## β-GaSe (P63/mmc)
HSE06@PBE results
calculated band gap: 1.60 eV
experiment: band gap = 2.0 eV

## InGaAsSb (P3m1), (11-20) surface, 8.6 Å film
B3LYP results
calculated band gap: 1.95 eV

## tetragonal PbTiO3 (P4mm)
HSE results
calculated band gap: 2.93 eV

## Y2TaNbO8 (Immm)
GGA-PBE results
calculated band gap: 2.34 eV